cubic CTi by PBEsol+SOC → density of states at the Fermi level 0.148 states/eV per atom
H6KLaMg (P3m1) by MACE-MPA-0 (machine-learned potential) (remark: without LO-TO splitting) → highest zone-center phonon 1253 cm⁻¹
TaWMo2Te8 (P3m1) by rev-vdW-DF2 (remark: doubtful) → lattice constant c 28.02 Å
AlAs5Ga7P3 (Cm), +0.8% biaxial strain in the (001) plane by DFT (PBE) → calculated smallest direct gap 0.886 eV
CaLiNiP2 (I-4m2) by MACE-MPA-0 (machine-learned potential) → volume 15.3 Å³ per atom
AlInP2 (P-4m2), -1.5% biaxial strain in the (001) plane by PBEsol0 → calculated band gap 2.75 eV; vs experiment: Al0.5In0.5P (alloy, F-43m): smallest direct gap = 2.61 eV (film, 6e+17 carriers per cm³, p-type cladding layer in laser structure, photoreflectance)
rock-salt ClNa (Fm-3m), at 4 GPa by r2SCAN meta-GGA → lattice constant a 5.384 Å, density 2.487 g/cm³, mean distance to the nearest neighbour 2.692 Å, shortest distance from Na to its first shell of neighbours 2.692 Å, longest distance from Na to its first shell of neighbours 2.692 Å, change in volume -10.44 %; vs experiment: ClNa (Fm-3m) at ambient pressure: a = 5.64 Å (298 K); ClNa (halite, Fm-3m) at ambient pressure: density = 2.17 g/cm³ (from specific gravity)
Br6Mo (Im-3m) by DFT-LDA → hole mass (harmonic mean over directions) 2.100 m_e
Ba2O6TiZr (P4mm) by revTPSS (remark: doubtful: it includes the strain energy of another functional's geometry) → formation energy -3.21 eV per atom
CrMoO5S (Pm), -1% biaxial strain in the (001) plane by HSEsol → calculated band gap 2.14 eV
CaF2-type CoSi2 by DFT (PBEsol) → density of states within about 0.2 eV of the Fermi level 0.342 states/eV per atom, mean Fermi velocity 7.488 10⁵ m/s
Co7Ge6Ti4 (Im-3m) by DFT (PBE) → formation energy -0.51 eV per atom
MoNb (Pm-3m) by DFT (PBEsol) → longitudinal speed of sound in a polycrystal 6.032 km/s, transverse speed of sound in a polycrystal 3.024 km/s, elastic Debye temperature 398.3 K; vs experiment: Nb0.5Mo0.5 (alloy, bcc, Im-3m): Debye temperature = 380 K (calorimetric)
AgMnP (P-62m) by DFT (PBEsol) → calculated band gap 0.00 eV
ZrHfO4 (P-4m2), -2% biaxial strain in the (001) plane by PET-MAD-S 1.6 (machine-learned potential) → volume 10.9 Å³ per atom
Al2GaIn4P7 (R3m), -2% uniaxial strain along [0001] by DFT (PBEsol) → volume 22.9 Å³ per atom
F6HgPb (P4/mmm) by r2SCAN+D3(BJ) → density of states within about 0.2 eV of the Fermi level 0.125 states/eV per atom
B1 INa by GW (G₀W₀@PBE) → calculated smallest direct gap 5.638 eV; vs experiment: band gap = 5.9 eV (at an uncertain temperature)
AlInN5Sc3 (R3m) by DFT (PBE) (remark: doubtful: it includes the strain energy of another functional's geometry) → formation energy -1.23 eV per atom
Co3Fe5Ni2 (P4/mmm) by PET-OMat-S (machine-learned potential) → elastic constant C44 114.2 GPa, Poisson's ratio (Hill average) 0.326, longitudinal speed of sound in a polycrystal 5.433 km/s, transverse speed of sound in a polycrystal 2.761 km/s, elastic Debye temperature 408.8 K
MoO6W, 2D slab, +1.5% biaxial strain in its plane by RPBE (remark: doubtful) → work function 7.69 eV
O4SiSn (Cmmm) by PW91 → hole mass (harmonic mean over directions) 1.409 m_e
Al8P7Sb (R3m) by DFT (PBE) → volume 21.9 Å³ per atom
LiSe (P63/mmc) by DFT (PBE) → volume 19.7 Å³ per atom
Ag4BiIn (P-6m2), at 8 GPa by rSCAN → volume 19.2 Å³ per atom
CGe2O2 (I-4m2) by r2SCANh → calculated band gap 2.69 eV
bcc Fe by DFT (PBE) → elastic constant C12 148.6 GPa, elastic constant C44 98.22 GPa, largest spin moment on one atom 2.276 μB, Poisson's ratio (Hill average) 0.312, longitudinal speed of sound in a polycrystal 6.046 km/s, transverse speed of sound in a polycrystal 3.158 km/s; vs experiment: C12 = 141 GPa (α, single crystal), C44 = 116 GPa (bcc, 250 K), ordered moment = 2.2 μB (for Fe, polarized neutron diffraction), Poisson's ratio = 0.3 (bcc), longitudinal speed of sound = 5960 m/s (298 K, Armco iron), transverse speed of sound = 3.26 km/s (polycrystal)
Cd5S2SeTe2 (I-4m2), +2.4% uniaxial strain along [001] by DFT (PBE) → mean transverse strain -0.933 %
B2 NbRu by DFT (PBEsol) (remark: doubtful: the cell is unstable against strain in DFT) → elastic constant C11 154.4 GPa, elastic constant C12 303.8 GPa, elastic constant C44 77.78 GPa
Ag10KY (P6/mmm), -0.8% uniaxial strain along [1-100] by PET-OMAD-S (machine-learned potential) → volume 20.1 Å³ per atom
Ba2SrTi3O9 (Pm), -2.4% biaxial strain in the (001) plane by B3LYP → calculated smallest direct gap 4.312 eV
NbCoAl2 (P4/mmm), +0.75% shear strain between [110] and [001] by DFT (PBEsol) → magnetic moment 0.11 μB per atom